DFT results

Crystal	Space group	System	Method	Remark	Result	lab value
ScB3N4	Amm2	-	DFT (PBEsol)	-	computed band-gap energy 2.0 eV	-
CH2ClI	Pna21	+0.5% (001) biaxial strain	r2SCAN meta-GGA	-	reciprocal of the direction-averaged inverse hole effective mass 2.760 m_0	-
rock-salt InP	Fm-3m	-	r2SCAN meta-GGA	without LO-TO splitting	highest-frequency Γ mode without LO–TO splitting 159 1/cm	InP (F-43m): highest zone-centre phonon 304 cm⁻¹ (at room temperature, by Raman scattering, on a single crystal)
Sn2OF2	P42/nmc	-	SevenNet-l3i5 (machine-learned potential)	-	formation energy per atom -1.9 eV per atom	-
potassium niobate (KNbO3)	Pm-3m	-	r2SCAN meta-GGA	doubtful: two programs disagree under PBEsol	k (193 nm) 0.272	-
Al7As4Sb3	R3	+2.4% uniaxial deformation along [0001], cell otherwise fixed	HSE06 hybrid DFT	-	computed band-gap energy 1.8 eV	Al7As4Sb3 (alloy, F-43m): band gap 1.64 eV (film, photocurrent spectrum)
In2Al3As3Sb2	Imm2	-	HSE06 hybrid DFT	-	average volume per atom 27 Å³ per atom	-
Pt3Cu2	R-3m	-	MEAM (force field)	-	K0 210 GPa	-
cubic sodium niobate	-	-	GW (G0W0 from PBE)	-	computed direct gap Eg,dir 3.651 eV	NaNbO3 (Pbcm): smallest direct gap 4.45 eV (295 K, spectroscopic ellipsometry)
Sc6WO12	R-3	P = 4.5 GPa	PET-OMat-S+D3(BJ) (machine-learned potential)	-	average volume per atom 11 Å³ per atom	Sc6WO12 (R-3) at ambient pressure: volume 11.66 Å³/atom (diffraction)
Mg2Cu3ZnO6	Pm	-	r2SCAN+rVV10	-	ρ_calc 5.726 g/cc; ⟨dNN⟩ 1.961 Å; unit-cell parameter a 3.100 Å; b lattice parameter 4.053 Å; unit-cell parameter c 9.297 Å; β angle of the conventional unit cell 95.91 °	-
Fe5CoNi	Cm	-1.5% (100) biaxial strain	DFT (PBEsol)	-	mean density of states in a window of roughly ±0.2 eV centred on EF 0.946 states/eV per atom; degree of spin polarisation around EF -44.21 %; largest atomic spin magnetic moment 2.547 μB; strain energy Es 5.279 meV per atom; average in-plane stress (tensile positive) -4.729 GPa	-
ordered chalcopyrite zinc tin phosphide	-	+3% (110) biaxial strain	HSE06 hybrid DFT	-	average volume per atom 24 Å³ per atom	-
Gd2Ni8AlGe	Immm	-	DFT (PBEsol)	-	formation energy per atom -0.5 eV per atom	-
KHCl2	P21/m	-	BEEF-vdW	-	lowest ω_opt(Γ) (< 0 if imaginary) 31.49 1/cm	-
LaNbCo4	F-43m	-	WC	-	mean density of states in a window of roughly ±0.2 eV centred on EF 1.334 states/eV per atom	-